First-principles data

Formula  Space group  Case  Method  Remark  Result  measured
rhombohedral CoPt$_{2}$Cu$_{2}$(10-11) slab  R-3m  slab thickness = 6.9 Å  MACE-MPA-0 (machine-learned potential)  -  surface energy γ 1.74 J m⁻²  -
monoclinic In$_{2}$Al$_{5}$GaTeSe$_{3}$S$_{4}$  Cm  -  r²SCAN+D4  doubtful: it includes the strain energy of another functional's geometry  enthalpy of formation -0.77 eV/atom  -
rhombohedral Ga$_{4}$N$_{3}$P  R3m  -  DFT (PBEsol)  -  calculated bandgap 0.00 eV  -
cubic Nb$_{4}$SbSe$_{8}$  F-43m  -  DFT (PBEsol)  -  enthalpy of formation -0.71 eV/atom  -
rhombohedral Cd$_{4}$Zn$_{3}$Se$_{2}$Te$_{5}$  R3m  V$_{\mathrm{Cd}}$ (q = 0) (next to 4 Te), periodic cell with 42 atoms  PBEsol+D3(BJ)  doubtful  total spin moment m$_{s}$ of the cell 0.182 Bohr magnetons; maximum local spin moment 0.046 Bohr magnetons  -
hexagonal BaRh$_{6}$Si$_{4}$  P-6m2  Ga$_{\mathrm{Si}}$ (9-fold site), on 1 of 12 sublattice sites  r²SCAN+SOC  doubtful: it includes the strain energy of another functional's geometry  substitutional energy 1.26 eV  -
ZnTe  P6422  Bi substituting for Zn, 1 in 12  AM05  -  calculated largest gap near E$_{F}$ 0.670 eV; calculated ε(lowest unoccupied) − ε(highest occupied) 0.000 eV  undoped ZnTe (F-43m): band gap = 2.26 eV
monoclinic InBi (indium bismuthide)  P2/m  -  MACE-MPA-0 (machine-learned potential)  -  cell volume per atom 30.5 Å³ per atom  InBi (P4/nmm): volume = 29.88 Å³/atom (diffraction)
BiSbTe$_{3}$  -  two-dimensional (2D) nanosheet  DFT (PBEsol)  -  conduction-band effective mass 0.09 m0  -
tetragonal Cu$_{2}$PS$_{4}$(100) slab  I-42m  slab thickness = 13.3 Å  HSE06 hybrid DFT  -  work function φ 6.37 eV  -
orthorhombic Co$_{3}$NiCu$_{3}$  Fmm2  -  DFT (PBEsol)  -  magnetization M 0.74 μ_B/atom  -
monoclinic Nb$_{3}$MoCo$_{4}$Si$_{4}$  Pm  -  HSE06 hybrid DFT  -  enthalpy of formation -0.54 eV/atom  -
gamma-lithium thiophosphate  -  -  HSE06 hybrid DFT  -  calculated largest gap near E$_{F}$ 3.946 eV; calculated ε(lowest unoccupied) − ε(highest occupied) 3.946 eV  -
hexagonal Sc$_{2}$Fe$_{3}$Si  P6$_{3}$/mmc  -  HSE06 hybrid DFT  -  magnetization M 0.98 μ_B/atom  -
orthorhombic Ti$_{3}$CN$_{2}$(001) slab  Cmcm  slab thickness = 8.5 Å  r²SCAN+rVV10  -  work function φ 3.17 eV  -
tetragonal CaPdNiP$_{2}$(100) slab  I-4m2  slab thickness = 6.0 Å  r2SCAN meta-GGA  -  surface energy γ 1.13 J m⁻²  -
Ti5Ge3N  P63/mcm  -  r²SCAN+SOC  -  average DOS within approximately ±0.4 eV of the Fermi level 0.546 states/eV per atom  -
monoclinic Zr$_{3}$Cr$_{2}$N$_{5}$(100) slab  C2/m  slab thickness = 17.5 Å  HSE06 hybrid DFT  -  work function φ 4.16 eV  -
tetragonal TiIrPt$_{2}$  P4/mmm  -  r2SCAN meta-GGA  -  lattice parameter along the a axis 3.858 Å; c lattice constant 3.958 Å  -
Mg2Cd3S4Te  I-4m2  Cu substituting for Mg, 25% Cu  PBEsol+U  -  calculated largest gap near E$_{F}$ 0.939 eV; calculated ε(lowest unoccupied) − ε(highest occupied) 0.000 eV  -
WMo2STe3Se2  Cm  -  r²SCAN+rVV10  -  average nearest-neighbor distance around Se (CN = 3) 2.535 Å; average nearest-neighbor distance around Te (CN = 3) 2.722 Å  -
HfPt2  I4/mmm  (101) surface, 12.7 Å film  DFT (PBEsol)  -  surface energy γ 2.19 J m⁻²  -
trigonal TiWP$_{2}$(10-10) slab  P-3m1  slab thickness = 11.0 Å  r2SCAN meta-GGA  -  average DOS within approximately ±0.2 eV of the Fermi level 0.728 states/eV per atom  -
triclinic CaSbO$_{4}$(100) slab  P-1  slab thickness = 15.4 Å  HSE06 hybrid DFT  -  E$_{vac}$ − E$_{CBM}$ 3.67 eV  -
monoclinic Na$_{2}$ZnTiSSe$_{3}$  Cm  -  DFT (PBEsol)  -  cell volume per atom 23.8 Å³ per atom  -
SrNiF6  R-3m  (11-20) surface, 10.7 Å film  r²SCAN-L  -  E$_{vac}$ − E$_{CBM}$ 7.42 eV  -
tetragonal RhPt$_{12}$In$_{3}$  P4/mmm  Rh$_{\mathrm{In}}$ (q = 0) (site 2 of 2), relative to the pure elements, supercell of 32 atoms  PET-MAD-S 1.6 (machine-learned potential)  -  ΔE$_{f}$ 1.61 eV  -
Ca3Ag2Ge4  C2/m  -  BEEF-vdW  -  calculated bandgap 0.00 eV  -
orthorhombic Mg$_{8}$Ag$_{2}$In(010) slab  Imm2  slab thickness = 14.2 Å  HISS  -  calculated bandgap 0.00 eV  -
SiBiTe$_{3}$  -  Si$_{\mathrm{Bi}}$ (q = 0) in a sheet, periodic cell with 30 atoms  r2SCAN meta-GGA  -  work function φ 4.99 eV  -
hexagonal Nb$_{4}$AlGeC$_{2}$  P-6m2  -  optB86b-vdW  doubtful: it includes the strain energy of another functional's geometry  enthalpy of formation -0.60 eV/atom  -
tetragonal La$_{8}$Si$_{5}$As  I-4  As$_{\mathrm{Si}}$ (q = 0) (site 1 of 2), periodic cell with 28 atoms  r2SCAN meta-GGA  -  average DOS within approximately ±0.4 eV of the Fermi level 0.665 states/eV per atom  -